Calculated properties

orthorhombic PdPtGeSi (Pmn21, no. 31) | DFT (PBE) | formation energy from the elements: -0.5 eV/atom
α-Ta2C (P-3m1, no. 164), biaxially strained by -1.5% in the (0001) plane | revPBE | volume: 14 Å³ per atom; vs observed: unstrained Ta2C (P-3m1): volume = 13.77 Å³/atom (293 K, diffraction)
cubic BaZrO3 (Pm-3m), +3% biaxial strain in the (001) plane, other dimensions held | DFT (PBE) | strain energy: 27.57 meV atom⁻¹ | mean biaxial stress (tension positive): 9.227 GPa
monoclinic Ag2Ni3Sn2 (C2/m, no. 12) | DFT (PBEsol) | computed bandgap: 0.0 eV